First-principles data

Q: What does DFT (LDA) give for HfPdAgGa (No. 216)?
A: The density of states within about 0.2 eV of the Fermi level is 0.374 states/eV per atom and the mean Fermi velocity is 5.546 10⁵ m/s.

Task: estimate the DFT (r2SCAN) result for TaV5 (Cmmm) (on the lattice of TaW5).
Answer: mean distance to the nearest neighbour 2.718 Å and mean distance from the V site to its 8 nearest neighbours 2.753 Å

Task: estimate the DFT (PBEsol) result for LiVTe₂ (No. 194) (-1% biaxial strain in the (0001) plane).
Answer: volume 20.6 Å³/atom

Q: What does DFT (r2SCAN) give for Sr₂AsCl (No. 166) (+3% biaxial strain in the (0001) plane) (remark: without LO-TO splitting)?
A: The highest zone-center phonon frequency is 156 cm-1.

Q: What does DFT (r2SCAN) give for La₂GaSi₂Ge (No. 187)?
A: The density of states within about 0.2 eV of the Fermi level is 0.608 states/eV per atom, the Drude plasma energy (mean over directions) is 4.587 eV, the Drude plasma energy (in the basal plane) is 5.016 eV, the Drude plasma energy (along c) is 3.578 eV, the resistivity times mean free path, ρλ (mean over directions) is 13.53 10⁻¹⁶ Ω m² and the resistivity times mean free path, ρλ (in the basal plane) is 11.84 10⁻¹⁶ Ω m².

Q: What does N12 give for Hg₂Al (No. 11)?
A: The volume is 21.6 Å³/atom.

Task: estimate the DFT (r2SCAN) result for Sb₂O₂Se (No. 139).
Answer: calculated smallest direct gap 1.247 eV

Task: estimate the PET-MAD-S 1.6 (machine-learned potential) result for HfZrP2S2 (Imm2) (on the lattice of HfZrAs2S2).
Answer: lowest optical phonon at the zone centre (negative if imaginary) 99.98 cm⁻¹

Q: What does DFT (r2SCAN) give for rocksalt niobium monocarbide (+2% biaxial strain in the (110) plane)?
A: The calculated band gap is 0.00 eV.
Experiment gives unstrained NbC (Fm-3m) a band gap of 0 eV (a metal, no gap).

Q: What does DFT (PBEsol) give for Li₃AgIn₂Cl₆ (No. 5)?
A: The calculated band gap is 2.57 eV.

Q: What does HSE06+D3 give for RbTaSI₄ (No. 5)?
A: The calculated smallest direct gap is 2.328 eV.

Task: estimate the rev-vdW-DF2 result for Ag₆Zn (No. 12).
Answer: density of states within about 0.2 eV of the Fermi level 0.281 states/eV per atom

Q: What does DFT (r2SCAN) give for Sr₂FeO₂F₂ (No. 139)?
A: The lattice constant a is 4.000 Å, the lattice constant c is 12.87 Å, the density is 4.855 g/cm³ and the mean distance to the nearest neighbour is 2.273 Å.

Task: estimate the AM05 result for RbCu3O2 (P-3m1).
Answer: formation energy -0.62 eV/atom

Task: estimate the hybrid DFT (HSE06) result for KHI₂ (No. 140) (+3% biaxial strain in the (001) plane).
Answer: calculated band gap 4.60 eV

Q: What does rev-vdW-DF2 give for gallium(III) oxide (No. 60) (+1% uniaxial strain along [001])?
A: The calculated smallest direct gap is 2.551 eV.
As measured, unstrained Ga2O3 (β, monoclinic, C2/m) has a smallest direct gap of 4.76 eV.